Crystal, Space group, Case, Functional, Result, experimental value
Br2 Hf2 Os1, #139, -, r²SCAN+rVV10, volume 21 Å³ per atom, -
Cu1 Ga3 Nd1, #107, -, DFT-r2SCAN, volume 18 Å³ per atom, "volume 18.39 Å³/atom (293 K, diffraction)"
cobalt(IV) fluoride, #87, -, r²SCAN+U, volume 13 Å³ per atom, -
Bi1 Br1 La4 O4, #15, -, DFT-r2SCAN, volume 22 Å³ per atom, -
Ni2In-type dirubidium sulfide, #194, -, DFT-r2SCAN, net magnetic moment 0.0 μB per atom, -
Mg2In5Ga, P4/mmm, -, DFT-PBE, density 5.91 g/cm³; energy above competing phases 19 meV/atom; cohesive energy 2.19 eV/atom; states at Fermi level 0.38 per eV per atom, -
Au1 Bi1 Ca2, #11, -, DFT-r2SCAN, Bader charge of Au -1.32 e, -
manganese diphosphide, #58, -, DFT-PBE, largest atomic moment 0.98 μB; magnetisation 0.29 T; size of the spin polarisation at Fermi level 100 %; lead of parallel spins over the best other order 19 meV per magnetic atom, -
Na2FeSe2, Ibam, transition: Néel, r²SCAN linear response, Curie-Weiss temperature by linear response 586 K, -
Ba12 Ni2 Sn3, #139, -, DFT-r2SCAN, net magnetic moment 0.0 μB per atom, -
RbRh2As2, I4/mmm, -, r²SCAN+rVV10, volume 22 Å³ per atom, -
C2 Li2 Mg1 O6, #2, -, DFT-r2SCAN, density 2.56 g/cm³; energy above competing phases 14 meV/atom; cohesive energy 5.47 eV/atom, -
Na2 Ni1 Se2, #36, -, DFT-r2SCAN, volume 21 Å³ per atom, -
Gd2Zn6Ge3, P-62m, -, DFT-r2SCAN, formation energy -0.4 eV per atom, -
Al2 As1 P1, #122, -, r²SCANh, volume 22 Å³ per atom, -
B1 Ca1 N1 Ni1, #129, -, DFT-r2SCAN, shear modulus 80 GPa; Young's modulus 202 GPa, -